CdI2-type YbI2 by GGA-PBE -> calculated band gap 1.0 eV
IrTeI (No. 216) by r2SCAN+rVV10 -> calculated band gap 1.1 eV
Bi25O24Cl27 (No. 6), NM calculation by r2SCAN+rVV10 -> calculated band gap 2.9 eV
alpha-GaO(OH) (No. 62) by HSE -> calculated band gap 5.5 eV [experimental value: GaO(OH) (α, orthorhombic, Pnma): optical gap = 5.27 eV (direct allowed, sol-gel film on quartz annealed at 300 C, UV-VIS absorption)]
Na3BiO4 (No. 15) by GGA-PBE -> calculated band gap 1.0 eV [experimental value: Na3BiO4 (monoclinic, P2/c): band gap = 2.61 eV (powder)]
TlTaTe3 (No. 194) by HSE -> calculated band gap 0.0 eV
Li2MgCl4 (No. 74) by HSE -> calculated band gap 6.8 eV
PbBi2Se4 (R-3m) by HSE06 with spin-orbit coupling -> calculated band gap 0.0 eV [experimental value: band gap = 0.32 eV]
NaSn2P2 (No. 166) by rev-vdW-DF2 -> calculated band gap 0.0 eV
Li2SnSe3 (No. 9) by r2SCAN+rVV10 -> calculated band gap 1.7 eV
KHf2N3 (No. 139) by r²SCAN -> calculated band gap 1.9 eV
GdZnSn (No. 156) by r²SCAN -> calculated band gap 0.0 eV
Rb2PtC2 (No. 164) by HSE -> calculated band gap 1.8 eV
BeAlF5 (P4/n) by HSE -> calculated band gap 10.8 eV
Cs2HfF6 (No. 164) by G0W0 with spin-orbit coupling -> calculated band gap 11.6 eV
Sr2YNbO6 (No. 14) by HSE -> calculated band gap 4.9 eV [experimental value: band gap = 3.9 eV (powder, diffuse reflectance)]
NaCl3 (Cmcm) by HSE -> calculated band gap 3.8 eV
SrHfS4 (P42/mmc) by HSE -> calculated band gap 1.0 eV
Si2O3(OH)2 (No. 5) by r2SCAN+rVV10 -> calculated band gap 6.3 eV
Fe5CoB2 (I4/mcm) by r²SCAN -> calculated band gap 0.0 eV
Zr5Ge3Si (No. 193) by r²SCAN -> calculated band gap 0.0 eV
Rb3PSe4 (No. 217) by HSE -> calculated band gap 2.9 eV
KTa2O4Cl2F (No. 139) by r2SCAN+rVV10 -> calculated band gap 2.7 eV
CsLiAu2S2 (No. 67) by HSE -> calculated band gap 2.8 eV